| compound | symmetry | system | functional | remark | result | measured |
|---|---|---|---|---|---|---|
| Mn2Fe3PtNi4 | P4mm | - | GGA-PBE | - | magnetic moment 1.82 μB per atom | - |
| ordered Sc0.25Al0.75N | Pm | - | GGA-PBEsol | - | computed smallest direct gap 3.765 eV | - |
| Li2GeWSe6 | R3 | - | PET-MAD-S 1.6 (machine-learned potential) | - | volume per atom 22.1 Å3/atom | - |
| PbGe | R-3m | - | GGA-PBE | - | electronic DOS in a window of about ±0.2 eV centered on the Fermi energy 0.491 states/eV per atom | - |
| In3Ni9C | P4/mmm | - | MACE-MPA-0 (machine-learned potential) | - | G_VRH 67.94 GPa; Young's modulus (Voigt–Reuss–Hill average) 178.0 GPa; stiffness matrix element C11 247.7 GPa; stiffness matrix element C12 112.5 GPa; stiffness matrix element C13 122.0 GPa; stiffness matrix element C33 199.9 GPa | - |
| ZnBaF4 | R-3m | at 5 GPa | GGA-PBEsol | - | volume per atom 14.0 Å3/atom | ZnBaF4 (Cmc21) at ambient pressure: volume 14.87 Å³/atom (200 K, diffraction) |
| AsGaAlP3 | P3m1 | - | PET-OMat-S (machine-learned potential) | - | stiffness matrix element C11 94.27 GPa; stiffness matrix element C12 55.72 GPa; stiffness matrix element C13 32.48 GPa; stiffness matrix element C33 89.69 GPa; stiffness matrix element C44 -23.19 GPa | - |
| YSc2InN4 | Pmmm | +3% biaxial strain in the (100) plane | vdW-DF | - | computed electronic band gap 0.67 eV | - |
| TaScO4 | P-4m2 | at 9 GPa | GGA-PBEsol | - | ΔV/V -4.103 % | - |
| CdSr3F8 | Pm-3m | - | GGA-PBE | - | volume per atom 16.0 Å3/atom | - |
| InSc5N6 | P2/m | - | GGA-PBE | - | shear sound speed (polycrystalline) 5.199 km s⁻¹; θD from elastic constants 753.1 K | - |
| InAlAsBi | P3m1 | on the lattice of InAlAsSb | DFT-LDA | - | electronic DOS in a window of about ±0.2 eV centered on the Fermi energy 0.136 states/eV per atom | - |
| B19 IrW | Pmma | - | r²SCAN | doubtful: it includes the strain energy of another functional's geometry | E_form -0.29 eV per atom | - |
| chalcopyrite ZnSiAs2 | - | - | PBE+D2 | - | electron band mass 0.06 m₀ | - |
| AgNa2F4 | Cmmm | - | r²SCAN | doubtful: it includes the strain energy of another functional's geometry | E_form -2.13 eV per atom | - |
| Ta2CSi | R-3m | - | PET-MAD-S 1.6 (machine-learned potential) | without LO-TO splitting | highest optical phonon frequency at Γ 636 cm-1 | - |